Q: What does r²SCAN give for Cu3Ga in Pm-3m, No. 221?
A: The total magnetic moment per atom is 0.00 μB/atom.

Task: estimate the r2SCAN+D4 result for AsTeCl in P3m1, No. 156.
Answer: average volume per atom 27.0 Å^3/atom

Task: estimate the r²SCAN result for Mn2TiNbO6 in R3.
Answer: site magnetic moment (max.) 4.05 μB, saturation magnetic polarisation Js 0.11 T, abs(P(EF)) 100 % and energetic preference for ferromagnetism over the lowest-lying alternative ordering -5 meV per magnetic atom

Task: estimate the r2SCAN+rVV10 result for KRu3O6 in P-1, No. 2.
Answer: density 5.15 g/cm³, decomposition energy ΔEd (compound minus competing phases) 37 meV atom⁻¹, atomisation energy per atom 5.07 eV per atom and DOS at the Fermi level 0.11 per eV per atom

Task: estimate the r2SCAN+U result for Be2FeAlO4 in P-3m1 (remark: the magnetic order is undecided).
Answer: site magnetic moment (max.) 2.96 μB, saturation magnetic polarisation Js 0.52 T, abs(P(EF)) 100 % and energetic preference for ferromagnetism over the lowest-lying alternative ordering 0.0 meV per magnetic atom

Task: estimate the r²SCAN result for ZrMnSn in P4/nmm.
Answer: average volume per atom 20.4 Å^3/atom

Q: What does r²SCAN give for HfPd2 in I4/mmm, No. 139?
A: The total magnetic moment per atom is 0.00 μB/atom.

Task: estimate the LAK result for T12-silicon.
Answer: average volume per atom 21.0 Å^3/atom
In the lab, Si (Fd-3m) shows a volume of 20.02 Å³/atom (298 K, diffraction).

Q: What does r²SCAN give for inverse Heusler Fe2CoGe?
A: The density is 8.76 g/cm³, the atomisation energy per atom is 4.58 eV per atom and the DOS at the Fermi level is 0.674 per eV per atom.

Q: What does r2SCAN+rVV10 give for skippenite (Bi2TeSe2) in R-3m?
A: The average volume per atom is 30.9 Å^3/atom.
When Bi2TeSe2 (R-3m) is measured, the volume is 29.43 Å³/atom (diffraction).

Task: estimate the r2SCAN+rVV10 result for Ag2BaSnS4 in I222, No. 23.
Answer: average volume per atom 24.7 Å^3/atom
As measured, it has a volume of 24.78 Å³/atom (diffraction).

Task: estimate the r²SCAN result for SrTi2O5 in Pmmn, No. 59.
Answer: clamped-ion permittivity ε∞ computed with the r2SCAN functional 3.86

Q: What does GGA-PBE give for Cs6InSb3 in P21/m, No. 11?
A: The total magnetic moment per atom is 0.00 μB/atom.

Q: What does r²SCAN give for MgNi4Si in Cmmm, No. 65?
A: The density is 6.43 g/cm³, the atomisation energy per atom is 4.49 eV per atom and the DOS at the Fermi level is 0.52 per eV per atom.

Q: What does r²SCAN give for lithium hexafluoroantimonate(V) in R-3, No. 148?
A: The E_f is -2.74 eV per atom.

Task: estimate the HSE result for barium manganese arsenide in I4/mmm, No. 139.
Answer: total magnetic moment per atom 0.00 μB/atom

Q: What does r²SCAN give for K2TlGdO4 in R-3m?
A: The average volume per atom is 16.2 Å^3/atom.

Task: estimate the GGA-PBE result for thorium dodecaboride in Fm-3m, No. 225.
Answer: average volume per atom 8.4 Å^3/atom

Task: estimate the HSE result for tetralithium orthosilicate in C2, No. 5.
Answer: theoretical smallest valence-to-conduction band separation at the same k-point 7.36 eV

Task: estimate the r²SCAN result for B2 ScMg in Pm-3m, No. 221 (spin-unpolarized).
Answer: shear modulus 33 GPa and elastic modulus 82 GPa

Q: What does r²SCAN give for Li9Nd3Cu4 in P4/mmm, No. 123?
A: The density is 3.80 g/cm³, the decomposition energy ΔEd (compound minus competing phases) is 57 meV atom⁻¹ and the DOS at the Fermi level is 0.48 per eV per atom.

Q: What does r²SCAN give for YbCoH3 in Pm-3m?
A: The shear modulus is 68 GPa and the elastic modulus is 168 GPa.

Q: What does r²SCAN give for Th3PaO8 in R-3m, No. 166?
A: The density is 10.11 g/cm³, the decomposition energy ΔEd (compound minus competing phases) is 8 meV atom⁻¹ and the atomisation energy per atom is 8.01 eV per atom.

Task: estimate the r2SCAN+U result for NiMn2F6 in C2/m, No. 12.
Answer: theoretical Eg 3.78 eV

Q: What does GW (G0W0 from r2SCAN) give for BaIn2Po4 in I422, No. 97 (start: r²SCAN)?
A: The theoretical Eg is 1.10 eV.

Q: What does r2SCAN+U give for lithium cobaltate in Fd-3m, No. 227?
A: The theoretical Eg is 2.96 eV.

Q: What does r²SCAN give for V6WOs in P4/mmm, No. 123?
A: The density is 10.42 g/cm³, the atomisation energy per atom is 5.76 eV per atom and the DOS at the Fermi level is 0.98 per eV per atom.

Q: What does GGA-PBE give for Cs2BaVI6 in P31c, No. 159?
A: The site magnetic moment (max.) is 2.63 μB, the saturation magnetic polarisation Js is 0.07 T and the energetic preference for ferromagnetism over the lowest-lying alternative ordering is 0.0 meV per magnetic atom.

Task: estimate the PBE0 result for BaZr2F10 in C2/m, No. 12.
Answer: theoretical smallest valence-to-conduction band separation at the same k-point 9.88 eV and density 3.75 g/cm³
Experiment gives BaZr2F10 (β) a density of 4.35 g/cm³.

Q: What does r²SCAN give for digallium tritelluride in Cc, No. 9?
A: The theoretical Eg is 0.98 eV.
Experiment gives Ga2Te3 (defect zincblende, F-43m) a band gap of 1.35 eV.

Task: estimate the r²SCAN result for RbMn2PTe in I4mm, No. 107.
Answer: density 4.39 g/cm³, decomposition energy ΔEd (compound minus competing phases) 35 meV atom⁻¹ and atomisation energy per atom 3.36 eV per atom

Task: estimate the r²SCAN result for LuAsTe in Pnma, No. 62.
Answer: compression modulus 72 GPa